Compound; Space group; System; Theory; Volume [Å³/atom]; experiment
CaIn2OS3; Cm; -; DFT (r2SCAN); 21.2; -
In3Pd2; P-3m1; uniaxial [0001] strain of +2.4%; DFT (r2SCAN); 20.2; -
GeNi4Si3Sr2; Amm2; -; DFT (r2SCAN); 17.0; -
Au3O; P-31m; -; HSEsol; 15.2; -
AgF5GaRb; Pmmm; -; DFT (PBEsol); 16.5; -
SeIBr; P1; -; r2SCAN+D3(BJ); 37.3; -
PdZn2Zr3; P4/mmm; -; MACE-MPA-0 (machine-learned potential); 18.6; -
CsGeIO6; P312; -; PBEsol+D3(BJ); 16.4; -
Heusler TiRu2Sn; Fm-3m; -; SOGGA11; 15.8; -
Co2GeNbSiTa; I-4; -; PET-OMat-S (machine-learned potential); 15.2; -
Cd4PbSe3Te2; Cm; -; DFT (PBEsol); 31.6; -
KSbS; P21/m; -; DFT (r2SCAN); 35.2; -
GeInLaY; Amm2; -; r2SCAN+SOC; 27.8; -
AlPd2Pt; P4/mmm; -; r2SCAN+SOC; 14.5; -
KO6SrTi2; P4/mmm; -; DFT (r2SCAN); 12.0; -
YVO4; I41/amd; at 3 GPa; PET-OMAD-S+D3(BJ) (machine-learned potential); 12.7; YVO4 (I41/amd) at ambient pressure: volume = 13.28 Å³/atom (diffraction)